HSE06 gives Be5Se2Te3 (space group I-4m2, no. 119) an atomic volume of 20.1 Å^3/atom.

MACE-MPA-0 (machine-learned potential) gives Ga3AlAsSb3 (space group Cm) an atomic volume of 28.2 Å^3/atom.

LDA gives Mg2AsN3 (space group Cmc2_1, no. 36) an atomic volume of 11.8 Å^3/atom.

r2SCAN gives LiAuMoO4 (space group I-4) an atomic volume of 15.5 Å^3/atom.

r2SCAN-L gives Nb5HfC3N3 (space group P3m1, no. 156) an atomic volume of 11.2 Å^3/atom.

LDA predicts that Na2O (space group P42/mnm) has an atomic volume of 15.6 Å^3/atom. Experimentally, Na2O (Fm-3m) has a volume of 14.25 Å³/atom (diffraction).

PBEsol predicts that PbIn2Br2I2 (space group C2/m, no. 12) has an atomic volume of 36.7 Å^3/atom.

LDA gives InGaSTe (space group P1) an atomic volume of 25.9 Å^3/atom.

r2SCAN+D3(BJ)+SOC gives BaSc2AgZn (space group I4mm) an atomic volume of 26.3 Å^3/atom.

r2SCAN+SOC gives SnGe4Si7 (space group P3m1) an atomic volume of 22.0 Å^3/atom.

PET-OMat-S (machine-learned potential) gives In4Co4BiSb3 (space group P-43m) an atomic volume of 20.4 Å^3/atom.

LDA predicts that Ag3Au2 (space group R-3m, no. 166) has an atomic volume of 16.3 Å^3/atom.